Crystal & Space group & Case & Functional & Remark & Result & measured \\
\hline
GaHg$_{2}$NaS$_{4}$ & I$\bar{4}$2m & +1.5% equibiaxial strain in (001) & HSE06 & - & computed E$_{g}$ (direct) 1.648 eV; hole effective mass m$_{h}$* harmonically averaged over directions 0.425 m0; E(ε) − E(0) 1.402 meV/atom; mean in-plane stress σ$_{∥}$ (positive = tensile) 0.635 GPa & - \\
In5AlP4As2 & P3m1 & +3% biaxial strain in the (11-20) plane & HLE17 & doubtful: the gap is so narrow that the bands may be crossed or inverted & computed E$_{g}$ (direct) 0.103 eV & - \\
SnGaZnAs$_{3}$ & Imm2 & - & HSE06 & - & computed E$_{g}$ (direct) 0.501 eV; hole effective mass m$_{h}$* harmonically averaged over directions 0.085 m0 & - \\
cation-ordered rock-salt trilithium niobate & - & - & evGW0@r2SCAN & - & computed E$_{g}$ (direct) 6.670 eV & - \\
CdGaSbSe & R3m & - & GW (G₀W₀@r2SCAN) & - & computed E$_{g}$ (direct) 1.006 eV & - \\
AuYOS & Cmme & +1% equibiaxial strain in (001) & OFR2 & - & computed E$_{g}$ (direct) 0.562 eV & - \\
MgCs$_{2}$GeS$_{4}$ & I$\bar{4}$2m & - & B1WC & - & computed E$_{g}$ (direct) 3.960 eV & - \\
tribarium silicate (Ba$_{3}$SiO$_{5}$) & I4/mcm & - & RS-DDH & - & computed E$_{g}$ (direct) 5.888 eV & - \\
SnSb$_{2}$O$_{6}$ & C2/c & - & HSE06 & - & computed E$_{g}$ (direct) 0.327 eV & - \\
Zn$_{3}$Hg$_{2}$MgCaS$_{7}$ & Cm & - & SCAN+rVV10 & - & computed E$_{g}$ (direct) 1.630 eV & - \\
TiZrPb$_{2}$N$_{4}$ & P4mm & - & PBEsol & - & computed E$_{g}$ (direct) 0.567 eV & - \\
SiH$_{8}$ & I$\bar{4}$m2 & at a pressure of 1 GPa & DD-RSH-CAM & - & computed E$_{g}$ (direct) 10.91 eV & - \\
AuCu$_{3}$S$_{2}$ & R32 & +4.5% uniaxial deformation along [0001] & vdW-DF & - & computed E$_{g}$ (direct) 1.534 eV & - \\
tausonite (strontium titanium trioxide) & - & +2.4% (111) biaxial strain, out-of-plane dimension fixed & DD-r2SCANH & - & computed E$_{g}$ (direct) 3.896 eV & unstrained SrTiO3 (cubic perovskite, Pm-3m): smallest direct gap 3.75 eV \\
AsF3 & P63 & at 4 GPa & HSE12 & - & computed E$_{g}$ (direct) 7.742 eV & - \\
Ca$_{3}$SiO & Imma & -1% uniaxial deformation along [100] & HSEsol & - & computed E$_{g}$ (direct) 0.524 eV & unstrained Ca3SiO (Imma): band gap 0.87 eV (powder, diffuse reflectance) \\